[PBEsol] Mg2Ti3O8(100) slab in C2/m, 9.7 Å thick layer (remark: doubtful: it includes the strain energy of another functional's geometry): surface energy = 0.65 J/m²
[r2SCAN] SnPtS4 in C2/m, sheet, 2-layer-thick film: mean electron mass = 0.50 electron masses
[r2SCAN] IrCu2Al3 in Cmmm, (100) surface, 6.3 Å film: density of states within about 0.2 eV of the Fermi level = 0.290 states/eV per atom
[PBE] hexagonal tungsten mononitride(11-20) slab in P-6m2, 10.0 Å thick layer: work function = 4.45 eV [experiment: WN (phase not stated): work function = 5 eV (capacitor top electrode material)]
[PBE] Fe3Co2Ni(010) slab in Cmmm, 11.7 Å thick layer: net moment = 2.07 μB per atom
[r2SCAN] RhSb3 (rhodium triantimonide) in Im-3, lead-on-antimony substitution (Pb(Sb)), with 8.33% lead: lattice constant a = 9.346 Å, mean distance from the doped site to its 4 nearest neighbours = 2.853 Å, change in volume per atom = 1.097 %
[LAK] TaNbMo2Al12 in Pmmm, neutral Al vacancy (site 1 of 6), 32-atom cell: density of states within about 0.4 eV of the Fermi level = 0.154 states/eV per atom
[PBE] Ga8P7N in Fm-3m: energy of formation = 0.08 eV per atom
[PBE] Ta4WC5 in R-3m: lattice constant a = 3.153 Å, lattice constant c = 38.61 Å
[revPBE] hcp Pd in P63/mmc, (10-10) surface, 19.2 Å film: density of states within about 0.2 eV of the Fermi level = 2.366 states/eV per atom
[LDA] PbCdS2(100) slab in Pmn21, 7.7 Å thick layer: ionization potential = 5.48 eV
[MACE-MPA-0 (machine-learned potential)] Mg14ZnAl in Amm2, neutral O interstitial, 32-atom cell, from the pure elements: defect formation energy = -4.40 eV
[MACE-MPA-0 (machine-learned potential)] ZnSnO3 in C2/m: volume = 12.8 Å³ per atom
[HSE06@PBE] Ga2AlSb3 in P3m1, (11-20) surface, 8.8 Å film: ionization potential = 4.95 eV
[PET-MAD-S 1.6 (machine-learned potential)] In2Ga2AlAs5 in Cm, neutral antisite aluminum on the indium sublattice (Al(In)) (site 2 of 2), 30-atom host supercell, chemical potentials taken from the elemental phases: defect formation energy = -0.59 eV
[r2SCAN] Hf6NiSb2 in P31m, neutral hafnium vacancy defect (Vac(Hf)) (14-fold site), 27-atom simulation cell: density of states within about 0.4 eV of the Fermi level = 0.658 states/eV per atom
[MACE-MPA-0 (machine-learned potential)] Si2N2O in Cmc21: volume = 12.2 Å³ per atom [experiment: volume = 11.70 Å³/atom (diffraction)]
[HSE06@PBE] Li2GeO3 (lithium metagermanate) in Cmc21, (100) face, 4.8 Å thick layer: ionization potential = 7.42 eV
[PBE+D3(BJ)] GeSi2N4 in Pm, carbon-on-nitrogen substitution (C(N)) (site 4 of 8), substituted fraction x = 1/16: net spin moment of the cell = 1 μB, largest spin moment on one atom = 0.540 μB
[LDA] LaCu2InO4(010) slab in C2/m, 7.3 Å thick layer: calculated band gap = 1.30 eV
[HSEsol] Cs2O (cesium oxide) in Pnnm, (001) face, 8.4 Å thick layer: electron affinity = 0.91 eV [experiment: Cs2O (R-3m): electron affinity = 0.6 eV (approximate)]
[PET-OMat-S (machine-learned potential)] NiAsSe in P213, neutral antisite selenium on the nickel sublattice (Se(Ni)), 24-atom host supercell, chemical potentials taken from the elemental phases: defect formation energy = 2.09 eV
[r2SCAN] Sr4Al3GaGe4 in P-6m2 (remark: doubtful: the k-mesh, or the interpolation on it, may be too coarse): lattice constant a = 8.584 Å, lattice constant c = 4.762 Å, mean distance from Al to its 3 nearest neighbours = 2.477 Å, mean distance from Ga to its 3 nearest neighbours = 2.480 Å
[r2SCAN] Zr2Fe(101) slab in I4/mcm, 8.3 Å thick layer: mean distance to the nearest neighbour = 2.526 Å, distance between the film's outermost nuclei = 6.870 Å, shortest distance between two atoms = 2.466 Å
[PET-OMat-S (machine-learned potential)] Ta2Nb3CN4(110) slab in I4/mmm, 6.6 Å thick layer: surface energy = 1.08 J/m²
[PBEsol] ThSi (thorium monosilicide) in P63/mmc, neutral silicon vacancy defect (Vac(Si)), 32-atom simulation cell: density of states within about 0.4 eV of the Fermi level = 0.605 states/eV per atom
[PBEsol] HfTa(11-20) slab in R-3m, 9.1 Å thick layer: mean distance to the nearest neighbour = 2.840 Å, distance between the film's outermost nuclei = 7.701 Å, shortest distance between two atoms = 2.747 Å
[PBEsol] CdHgSSe in P3m1: calculated band gap = 0.00 eV
[optB88-vdW] AgPtAu in C2/c (remark: doubtful: it includes the strain energy of another functional's geometry): energy of mixing from Ag2Au and Pt2Au in the C2/c structure = -12.38 meV/atom
[HSE06@PBE] AlAs (aluminum arsenide), (110) film, film thickness ~14 Å: ionization potential = 5.76 eV
[HSE06] hexagonal WSi2 in P6422: calculated band gap = 0.49 eV [experiment: WSi2 (hexagonal, P6222): band gap = 0.4 eV (film, from temperature dependence of resistivity, resistivity versus temperature)]
[PBE0@PBE] α-platinum dioxide in P-3m1, sheet, 4-layer-thick film: ionization potential = 8.50 eV